Computed values

formula, symmetry, observed, functional, E_form [eV/atom]
NbKO3, C2/c, "NbKO3 (orthorhombic perovskite, Amm2): formation enthalpy = -1336 kJ/mol (powder, 298 K, oxide melt solution calorimetry with thermochemical cycle)", DFT (PBEsol), -2.55
PbYIn9HfB12O36, P3, -, r2SCAN meta-GGA, -2.44
TaInMn2O6, R3, -, r2SCAN+U, -2.42
Zr6AuBi2, P-62m, -, r2SCAN+rVV10, -0.48
ZrHf2LuC2N2, Pmma, -, r2SCAN meta-GGA, -1.56
IrSbP, P2_1/c, -, r2SCAN+rVV10, -0.64
ordered AlSe0.5S0.5, R3m, -, r2SCAN meta-GGA, -0.92
NiGeO6H6, P2_1, -, r2SCAN+U, -1.30
Ni2PdGa3, Cmmm, -, r2SCAN meta-GGA, -0.42
NdCuGe, I41md, -, r2SCAN meta-GGA, -0.70
NbSeS, Pnma, -, r2SCAN+rVV10, -1.11
Cs8Fe8SnSi15O48, P1, -, r2SCAN+U, -2.61
AlTiRu2, Pmma, -, OFR2, -0.75
Al7Ga8Ag15LaLiSe32, P1, -, HSEsol, -0.71
TcWV6Cu4O24, P2_1/c, -, r2SCAN+U+rVV10, -1.87
Nb4Zr4AgLi11Te8O48, P1, -, r2SCANh, -2.10
CuBTe, Fm-3, -, r2SCAN+rVV10, 0.20
SnO2, Pbcn, "SnO2 (tetragonal, P42/mnm): formation enthalpy = -580.7 kJ/mol (298 K)", r2SCAN+rVV10, -1.94
BeHgF4, Pmn2_1, -, r2SCAN meta-GGA, -2.53
Nb2KrF12, C2/m, -, r2SCAN+rVV10, -2.69
PdRb2S, Cmcm, -, r2SCAN meta-GGA, -0.84
MoW2V2O14, P1, -, r2SCAN+D4, -2.30
zinc-blende MgTe, -, MgTe (phase not stated): formation enthalpy = -50 kcal/mol (298 K), HSEsol, -1.01
Pt2Sb3Te, P2_1, -, r2SCAN+rVV10, -0.48